First-principles data

Within DFT-LDA, cubic perovskite caesium lead fluoride ([111] axis strained uniaxially by -1%) is found to have an a of 4.715 angstrom, a density of 6.292 g/cc, a mean distance to the closest neighbouring atom of 2.550 angstrom, a shortest F–X distance (X in the first shell) of 2.357 angstrom, a longest center-to-vertex distance in the F coordination polyhedron of 2.357 angstrom and an average lateral strain of 0.414 %. Experiment gives unstrained CsPbF3 (Pm-3m) a density of 6 g/cm³. Experiment gives unstrained CsPbF3 (perovskite, Pm-3m) a = 4.81 Å (high-temperature form). Within MACE-MPA-0 (machine-learned potential), LaRu2Ge2 (I4/mmm) ((110)-plane biaxial strain: +1%) is found to have a strain energy of 2.865 meV per atom and an average in-plane normal stress (+ tensile, − compressive) of 2.337 GPa. Within PET-MAD-S 1.6 (machine-learned potential), ordered Ga0.75Al0.25As0.75Sb0.25 (Pmm2) is found to have a B0 of 62 GPa. Within GGA-PBEsol, ScBi2FeO6 (R3) (-1.5% uniaxial strain along [0001]) (remark: not the ground state) is found to have a lowest Γ-point phonon frequency excluding acoustic modes (imaginary reported as negative) of 84.38 cm^-1. Pt2CuIn (P4/mmm) ([100] axis strained uniaxially by +2%) was studied in GGA-PBEsol, where its density of electronic states g(E) within roughly 0.2 eV on either side of the Fermi level equals 0.269 states/eV per atom. hcp aluminium was studied in r²SCAN, where its lowest Γ-point phonon frequency excluding acoustic modes (imaginary reported as negative) equals 163.2 cm^-1. ordered Cd0.75Zn0.25S0.25Se0.75 (Cm) was studied in GGA-PBEsol, where its shortest Zn–X distance (X in the first shell) equals 2.424 angstrom and its longest center-to-vertex distance in the Zn coordination polyhedron equals 2.473 angstrom. LaYTe6 (Amm2) (+1% biaxial strain in the (001) plane, other dimensions held) was studied in DFT-LDA, where its strain energy equals 3.219 meV per atom and its average in-plane normal stress (+ tensile, − compressive) equals 1.560 GPa. Within PBE0@PBE, rutile SnO2 (P42/mnm) (+2% biaxial strain in the (001) plane, other dimensions held) is found to have a calculated band gap Eg of 3.15 eV. As measured, unstrained SnO2 (P42/mnm) has a band gap of 3.6 eV (bulk). Mg2Zn2TeSe3 (Fmm2) was studied in GGA-PBE, where its polycrystalline transverse sound velocity equals 2.130 km/s and its Debye temperature from elastic constants equals 237.3 K. Ti2NbMoC4 (R3m) (sheared by +6.75% between the [0001] and [1-100] axes) was studied in GGA-PBE, where its density of electronic states g(E) within roughly 0.2 eV on either side of the Fermi level equals 0.388 states/eV per atom, its strain energy equals 30.04 meV per atom and its shear stress component equals 13.34 GPa. Within GGA-PBE, Pt3Pb2TeS (R3m) ((0001)-plane biaxial strain: +1.5%) is found to have a calculated band gap Eg of 0.00 eV. Within GGA-PBEsol, CdHg2Se2Te (Imm2) is found to have a density of electronic states g(E) within roughly 0.2 eV on either side of the Fermi level of 0.476 states/eV per atom. InSc3O6 (Cm) was studied in GGA-PBEsol, where its density equals 4.678 g/cc, its mean distance to the closest neighbouring atom equals 2.042 angstrom, its a equals 11.90 angstrom, its b-axis length equals 3.176 angstrom, its lattice parameter c equals 6.779 angstrom and its lattice parameter β (conventional cell) equals 106.7 deg. W2IrNi (Pmmm) was studied in SevenNet-l3i5 (machine-learned potential) (remark: doubtful: it relaxed to a cell whose proportions differ from the given one's by over 8%), where its VRH shear modulus G equals 67.74 GPa, its Young's modulus E in the Hill approximation equals 189.8 GPa, its VRH Poisson's ratio equals 0.401, its vL (polycrystal) equals 4.802 km/s, its polycrystalline transverse sound velocity equals 1.955 km/s and its Debye temperature from elastic constants equals 270.3 K. Within SevenNet-l3i5 (machine-learned potential), ScGaN2 (P4/mmm) is found to have a formation energy of -0.96 eV per atom. Within optB88-vdW, cubic zirconium(III) nitride is found to have an atomic volume of 12.2 Å3/atom. When it is measured, the volume is 11.99 Å³/atom (diffraction). Within PET-MAD-S 1.6 (machine-learned potential), TiMoC (P31m) is found to have an atomic volume of 12.6 Å3/atom. Within MACE-MPA-0 (machine-learned potential), rutile (titanium(IV) oxide) (remark: without LO-TO splitting) is found to have a maximum zone-center phonon frequency (no LO-TO splitting) of 761 cm^-1. Experiment gives it a highest zone-centre phonon of 826 cm⁻¹ (rutile, single crystal, B2g mode). Within PBEsol+D3(BJ), CdAl2SnO6 (P-3m1) is found to have a calculated band gap Eg of 0.00 eV. Ag3As (P63cm) (+4.5% biaxial strain in the (0001) plane) was studied in GGA-PBEsol, where its density of electronic states g(E) within roughly 0.4 eV on either side of the Fermi level equals 0.229 states/eV per atom, its strain energy equals 26.87 meV per atom and its average in-plane normal stress (+ tensile, − compressive) equals 5.210 GPa. Within GGA-PBEsol, ordered In0.125Al0.875N (P3m1) is found to have a calculated minimum direct energy gap of 1.336 eV. Within r²SCAN, PbVGe2O7 (Ama2) is found to have a magnetic moment of 0.09 μB per atom. Within MACE-MPA-0 (machine-learned potential), YC6 (P63/mmc) is found to have a formation energy of -0.07 eV per atom.